Computed values

We ran r2SCAN+rVV10 on indium monosulfide (InS) in Pnma and found that its V/N is 26 Å³ per atom. Experiment gives InS (Pnnm) a volume of 23.29 Å³/atom (diffraction).
When AlSi7P2 in P-3m1 is calculated with rev-vdW-DF2, the theoretical density is 2.32 g cm⁻³, the formation energy with respect to competing phases is 63 meV per atom and the N(EF) is 0.04 per eV per atom.
We ran r2SCAN+U on the lithium nickel oxide Li2Ni3O5 in C2/m and found that its calculated Eg is 0.0 eV.
When MgTe2 in Pbca is calculated with HSEsol, the calculated Eg is 1.6 eV.
When the lithium yttrium aluminum sulfide LiY6Al3S14 in P3 is calculated with Meep, on r2SCAN with the gap of HSE06, the WGP ER (λ = 193 nm) is 31.7 dB and the wire-grid polarizer transmittance at 193 nm is 25 %.
We ran PBEsol on O6RbTe2 in C2/m (temperature: 300) and found that its τ_4ph⁻¹/τ_tot⁻¹ of heat-carrying modes (300 K, BTE, PBEsol) is 19.0 % and its MFP above which phonons contribute half of κL at 300 K from the Boltzmann transport equation with PBEsol is 1.4 nm.
When the indium gallium nitride InGa5N6 in P31m (temperature: 300) is calculated with Boltzmann equation in PET-MAD, on a structure that the potential relaxed and DFT didn't, the relative coherence contribution to the lattice thermal conductivity at 300 K (BTE, machine-learned potential) is 0.25 %, the MLIP-BTE ratio of four-phonon to total scattering for heat-conducting modes at T = 300 K is 3.9 %, the phonon mean free path at which the normalized cumulative κL reaches 0.5 (BTE with an MLFF, T = 300 K) is 316.5 nm, the phonon thermal conductivity along a at 300 K from the BTE with MLIP force constants is 80.22 W/mK, the κL along b at 300 K (BTE, MLIP) is 80.22 W/mK and the phonon thermal conductivity along the c axis at 300 K from the BTE with an ML potential is 89.16 W/mK.
When copper metasilicate (CuSiO3) in Pmma is calculated with r2SCAN+U, the V/N is 12 Å³ per atom. In the lab, CuSiO3 (R-3) shows a volume of 15.50 Å³/atom (diffraction).